{"formula": "KMnS2", "sg": "C2/c", "xc": "DFT (PBE)", "elastic Debye temperature [K]": 236.3}
{"formula": "InGaO3", "sg": "R3c", "experimental value": "InGaO3 (P63/mmc): volume 11.42 Å³/atom (diffraction)", "xc": "SevenNet-l3i5+D3(BJ) (machine-learned potential)", "volume [Å³/atom]": 11.3}
{"formula": "aurostibite (AuSb2)", "case": "neutral Au-site vacancy (V_{Au}), 24-atom cell", "xc": "LAK", "density of states within about 0.4 eV of the Fermi level [states/eV per atom]": 0.432}
{"formula": "Ag4AlIn3Te8", "sg": "C2", "xc": "DFT (PBE)", "computed band gap [eV]": 0.26}
{"formula": "CoB (100) surface", "sg": "Pnma", "case": "7.6 Å film", "xc": "DFT (PBEsol)", "surface energy [J/m2]": 3.51}
{"formula": "AgCuO2 (010) surface", "sg": "C2/m", "case": "7.1 Å film", "xc": "DFT (PBE)", "work function [eV]": 5.07}
{"formula": "ordered Ga0.5Al0.5N", "sg": "C222", "case": "neutral Al-site vacancy (V_{Al}), under -1.5% of biaxial strain in the (110) plane ({100} on the underlying cubic axes), 32-atom cell", "xc": "DFT (PBEsol)", "net spin moment of the cell [μB]": 3, "largest spin moment on one atom [μB]": 0.420}
{"formula": "AuI", "sg": "P4_2/ncm", "case": "nanosheet, 1 layer", "xc": "PBE+D3(BJ)", "hole mass (harmonic mean over directions) [m_e]": 0.410}
{"formula": "TiSiC2", "sg": "P6_3mc", "case": "Hf on the Ti site (Hf_{Ti}), 1 in 8", "xc": "DFT (PBEsol)", "computed widest gap near the Fermi level [eV]": 0.933, "computed gap between filled and empty levels [eV]": 0.933}
{"formula": "CuAu", "sg": "C2/m", "experimental value": "CuAu (phase not stated): formation enthalpy -4.46 kcal/mol (298.15 K)", "xc": "PET-MAD-S 1.6 (machine-learned potential)", "formation energy [eV/atom]": 0.00}
{"formula": "dhcp Co (0001) surface", "sg": "P6_3/mmc", "case": "4.0 Å film", "experimental value": "Co (Fm-3m): mean surface energy 2.282 J/m² (high temperature, near melting point)", "xc": "WC", "remark": "doubtful: it includes the strain energy of another functional's geometry", "surface energy [J/m2]": 2.41}
{"formula": "ordered PdTe0.5Se1.5", "sg": "P2_1", "case": "neutral Se-site vacancy (V_{Se}) (site 2 of 3), 24-atom cell", "xc": "DFT (PBEsol)", "computed widest gap near the Fermi level [eV]": 0.297, "computed gap between filled and empty levels [eV]": 0.297}
{"formula": "chalcopyrite MgSiAs2", "sg": "I-42d", "experimental value": "band gap 1.83 eV", "xc": "TPSS", "computed widest gap near the Fermi level [eV]": 1.234, "computed gap between filled and empty levels [eV]": 1.234}
{"formula": "C40 MoSi2", "case": "vanadium on the Mo site, 16.7% V", "xc": "DFT (PBEsol)", "computed gap between filled and empty levels [eV]": 0.000}
{"formula": "cubic BAs (110) surface", "case": "8.5 Å film", "xc": "DFT (r2SCAN)", "ionization potential [eV]": 5.40}
{"formula": "In4AsP3", "sg": "P-43m", "xc": "GFN1-xTB (tight binding)", "highest zone-centre vibration of the computed cell [cm⁻¹]": 329.7, "energy of mixing from InAs and InP in the F-43m structure [meV/atom]": -19.45}